Calculated properties

1. Al3Co3WTi [R-3m]: PBEsol density of states within about 0.2 eV of the Fermi level 0.667 states/eV per atom, spin polarisation near the Fermi level 27.94 %, largest spin moment on one atom 0.357 μB
2. NiCo2RuSi4 [R-3m]: MACE-MPA-0 (machine-learned potential) shear modulus (Hill average) 35.16 GPa, Young's modulus (Hill average) 100.5 GPa, elastic constant C11 304.9 GPa, elastic constant C12 197.9 GPa, elastic constant C13 207.5 GPa, elastic constant C33 286.9 GPa
3. NaTaS3 [Amm2]: PET-OMat-S (machine-learned potential) (remark: without LO-TO splitting) highest zone-center phonon 421 cm⁻¹
4. Zr2WMoN4 [Cm], -0.5% biaxial strain in the (001) plane: PET-OMAD-S (machine-learned potential) energy relative to the unstrained cell 1.010 meV/atom, mean in-plane stress, positive in tension -2.929 GPa
5. Al3PAs2 [P3m1]: revPBE (remark: without LO-TO splitting) highest zone-center phonon 420 cm⁻¹
6. VTlLi2O4 [P2/c]: PBE+U magnetic moment 0.0 μB per atom
7. vacancy-ordered double perovskite rubidium hexachlorostannate, +1.5% uniaxial deformation along [110]: r²SCAN (remark: without LO-TO splitting) highest zone-center phonon 307 cm⁻¹; vs experiment: Rb2SnCl6 (Fm-3m): highest zone-centre phonon 318 cm⁻¹ (at room temperature, by Raman spectroscopy, on small crystals)
8. ZrHfCN [P4/mmm]: PBEsol bulk modulus 264 GPa
9. WSSe [P-6m2], +0.8% biaxial strain in the (0001) plane: PET-MAD-S 1.6+D3(BJ) (machine-learned potential) energy relative to the unstrained cell 2.145 meV/atom, mean in-plane stress, positive in tension 2.195 GPa
10. BiLiTeO6 [Imma]: r²SCAN volume 15 Å³ per atom
11. cubic perovskite NbSrO3 [Pm-3m], (001) biaxial strain, ε = -1.5%: PBEsol volume 13 Å³ per atom; vs experiment: unstrained NbSrO3 (Pnma): volume 13.07 Å³/atom (diffraction)
12. Ge5HfN8 [I-4]: PBE volume 12 Å³ per atom
13. AlIn3P2As2 [Pmm2], (001) biaxial strain, ε = -1.5%: PBE energy relative to the unstrained cell 3.313 meV/atom, mean in-plane stress, positive in tension -1.351 GPa
14. Ga2Al3P3Sb2 [R3m], constrained to the Al3Ga2As3Sb2 lattice: PBE mean distance to the nearest neighbour 2.498 Å, mean distance from the P site to its 4 nearest neighbours 2.507 Å
15. BiVSe2Te2 [P2/m]: r²SCAN (remark: doubtful: it includes the strain energy of another functional's geometry) formation energy -0.3 eV per atom
16. LiNaSb2Se4 [Pmm2], -1% uniaxial deformation along [001]: r²SCAN lattice constant a 4.090 Å, lattice constant b 5.703 Å, lattice constant c 8.449 Å, density 4.966 g/cm³, mean distance to the nearest neighbour 2.767 Å, shortest distance from Li to its first shell of neighbours 2.690 Å
17. MgZnO2 [P3m1], at 2.5 GPa: LDA calculated smallest direct gap 1.796 eV; vs experiment: MgZnO2 (alloy, P63mc): band gap 4.5 eV (film)
18. delta-SnAu [P6_3/mmc]: r²SCAN formation energy -0.1 eV per atom; vs experiment: formation enthalpy -30.1 kJ/mol, or -0.156 eV/atom (NiAs type, 298 K)
19. PtMnLi2O4 [P2/c]: PBE+U volume 10 Å³ per atom
20. wurtzite aluminum nitride, (10-10) biaxial strain, ε = -2.4%: r²SCAN+D3(BJ) hole mass (harmonic mean over directions) 0.694 m_e, energy relative to the unstrained cell 16.27 meV/atom, mean in-plane stress, positive in tension -10.73 GPa
21. W2CTa [R-3m]: PBEsol+SOC density of states within about 0.2 eV of the Fermi level 0.610 states/eV per atom, mean Fermi velocity 3.571 10⁵ m/s
22. NbTa2VO8 [Cmm2], (001) biaxial strain, ε = -1%: LDA magnetic moment 0.3 μB per atom
23. TiHf2GeO8 [P2], -1.5% uniaxial deformation along [001]: PBEsol volume 12 Å³ per atom
24. GaAlO3 [Pmn21], +1% biaxial strain in the (001) plane: PBEsol electron effective mass 0.39 electron masses